According to PBE, InGa₃N₂As₂ (space group Pm, no. 6) (uniaxially strained by -0.5% along [010]) has a density of states within about 0.2 eV of the Fermi energy of 0.125 states/eV per atom, an energy difference ΔE with respect to the unstrained lattice of 0.146 meV per atom and a σ (uniaxial, tension positive) of -0.527 GPa.
At the PBEsol level, Sc₃AlN₄ (space group Pmmm, no. 47) shows a mean atomic volume of 10.5 Å^3/atom.
At the LDA level, Zr₂CN (space group C2/m, no. 12) shows a density of states within about 0.2 eV of the Fermi energy of 0.255 states/eV per atom.
At the PBEsol level, Ru4NiSi10 (space group I4/m) (on the lattice of Co4NiSi10) shows a density of states within about 0.4 eV of the Fermi energy of 0.200 states/eV per atom.
At the GFN1-xTB (tight binding) level, W₂SSe₃ (space group P6̄m2, no. 187) (uniaxially strained by -3% along [112̄0]) shows an energy difference ΔE with respect to the unstrained lattice of 10.47 meV per atom and a σ (uniaxial, tension positive) of -6.365 GPa.
At the PBEsol level, stishovite (SiO₂) (uniaxially strained by -2.4% along [110]) shows a calculated energy gap of 5.50 eV. Measurements on unstrained SiO2 (P42/mnm) find an optical gap of 8.75 eV (single crystal, 290 K, optical absorption threshold).
According to r2SCAN, β-Ti₃Au has a length of lattice vector a of 5.090 angstrom, a crystal density of 8.579 g/cm³ and a mean distance to the closest neighbouring atom of 2.620 angstrom. Experimentally, Ti3Au (Pm-3n) has a = 5.094 Å (A15).
At the PBE level, AuPb2Ge2 (space group Aea2) shows a density of states within about 0.2 eV of the Fermi energy of 0.450 states/eV per atom.